First-principles data

1. rhombohedral InAl4P4Sb in No. 160, +3% uniaxial strain parallel to [11-20]: GAM energy relative to the unstrained structure 6.874 meV per atom, uniaxial normal stress (compression negative) 3.119 GPa
2. trigonal SrSnSeO6 in No. 149: DFT (PBEsol) theoretical minimum direct band gap 2.489 eV
3. tetragonal Au3In in No. 139: MACE-MPA-0 (machine-learned potential) (remark: without LO-TO splitting) highest phonon wavenumber at q = 0 (without LO–TO splitting) 121 cm^-1
4. monoclinic Zn2GaAl2 in No. 10: DFT (r2SCAN) ΔE_f 0.1 eV atom⁻¹
5. B2NP in Pmc21, -3.6% biaxial strain in the (100) plane: DFT (r2SCAN) lattice parameter a 2.917 angstrom, unit-cell parameter b 4.849 angstrom, c-axis length 4.611 angstrom, ρ 3.391 g/cm^3, average nearest-neighbor distance 1.668 angstrom, distance from boron to the closest atom in its first coordination shell 1.561 angstrom
6. trigonal Sn3SSe5 in No. 156: r2SCAN+D3(BJ) lattice parameter a 3.797 angstrom, c-axis length 18.54 angstrom, ρ 5.615 g/cm^3, average nearest-neighbor distance 2.683 angstrom
7. trigonal B3P2Sb in No. 156: PET-OMAD-S (machine-learned potential) (remark: without LO-TO splitting) highest phonon wavenumber at q = 0 (without LO–TO splitting) 784 cm^-1
8. monoclinic ZrTaMoSi6 in No. 3: hybrid DFT (HSE06) electronic density of states near the Fermi level (within about 0.2 eV) 0.235 states/eV per atom
9. orthorhombic Au3Cu in No. 25: DFT (PBEsol) resistivity ρ at 300 K 4 μΩ·cm; vs lab value: Au3Cu (disordered fcc (A1), Fm-3m): resistivity 2.3 μΩ cm (298 K, phonon part only, residual resistivity subtracted)
10. rhombohedral In4Se3S in No. 160, -0.5% uniaxial strain parallel to [11-20]: MACE-MPA-0+D3(BJ) (machine-learned potential) (remark: without LO-TO splitting) highest phonon wavenumber at q = 0 (without LO–TO splitting) 268 cm^-1
11. tetragonal NaLi2AgHfS4 in No. 111: DFT (PBEsol) V/N 24 Å^3/atom
12. NaAlAsH in P63mc, at 6 GPa: rSCAN theoretical energy band gap 2.3 eV
13. tetragonal Ti2ZnGa in No. 139: hybrid DFT (HSE06) theoretical energy band gap 0.0 eV
14. rhombohedral Ba2SeTe in No. 166, with the lattice vectors of Pb2SeTe: DFT (r2SCAN) lowest zone-center optical phonon frequency (negative if imaginary) 107.7 cm^-1, relative permittivity ε_r (electronic contribution, averaged over directions) 6.090, directionally averaged long-wavelength refractive index 2.468
15. orthorhombic BaCaBi2O4I2 in No. 38, (001)-plane biaxial strain: +2%: DFT (r2SCAN) longest Bi bond length in the first coordination shell 2.257 angstrom, (001) out-of-plane strain -1.970 %
16. SrCaMgPSb in Cmc21: sX-LDA theoretical minimum direct band gap 1.316 eV
17. tetragonal Ta5Pt2 in No. 139: r2SCAN+rVV10 electronic density of states near the Fermi level (within about 0.2 eV) 0.804 states/eV per atom
18. scheelite calcium tungsten oxide: r2SCAN-L ΔE_f -2.8 eV atom⁻¹; vs lab value: formation enthalpy -387 kcal/mol (298 K)
19. tetragonal SbB3N4 in No. 115: PET-OMat-S (machine-learned potential) (remark: without LO-TO splitting) highest phonon wavenumber at q = 0 (without LO–TO splitting) 1063 cm^-1
20. Sr2Ga3Ge in Pmm2: PET-OMat-S (machine-learned potential) incompressibility 42 GPa
21. tetragonal Sc4AgAl3 in No. 139: r2SCAN-L V/N 19 Å^3/atom
22. tetragonal TaNi2Si2 in No. 139: BLYP electronic density of states near the Fermi level (within about 0.2 eV) 0.525 states/eV per atom
23. hexagonal Cu2SbTe in No. 187: WC V/N 19 Å^3/atom
24. MgZn2Hg3S5Se in Cm: DFT (r2SCAN) electron band mass 0.11 m_0
25. monoclinic Hg4ZnSTe4 in No. 8: DFT (r2SCAN) V/N 32 Å^3/atom
26. AlGaN2 in Pmc21: DFT (PBEsol) aggregate shear-wave velocity V_S 4.883 km/s, θ_D from the mean sound velocity 728.3 K
27. cubic TiIn6 in No. 225: r2SCAN+D3(BJ)-ATM electronic density of states near the Fermi level (within about 0.2 eV) 0.599 states/eV per atom
28. tetragonal caesium tellurate (Cs2TeO4) in No. 139: hybrid DFT (HSE06) incompressibility 26 GPa
29. trigonal KLiHgF6 in No. 149: DFT (r2SCAN) (remark: without LO-TO splitting) highest phonon wavenumber at q = 0 (without LO–TO splitting) 463 cm^-1
30. tetragonal Sr2ZnSe2F2 in No. 115, with the lattice vectors of Sr2ZnTe2F2: DFT-LDA lowest zone-center optical phonon frequency (negative if imaginary) 61.74 cm^-1
31. pyrite FeS2 in Pa-3: DFT (r2SCAN) lowest zone-center optical phonon frequency (negative if imaginary) 218.9 cm^-1, average lattice thermal conductivity at room temperature 42.91 W/(m·K), mean phonon thermal conductivity κ_ph at room temperature, excluding phonon-isotope scattering 46.57 W/(m·K); vs lab value: thermal conductivity 40 W/(m K) (polycrystal, 300 K)
32. monoclinic KSnHI2 in No. 11: rVV10 (remark: doubtful) hole effective mass (harmonic mean over directions) 1.475 m_0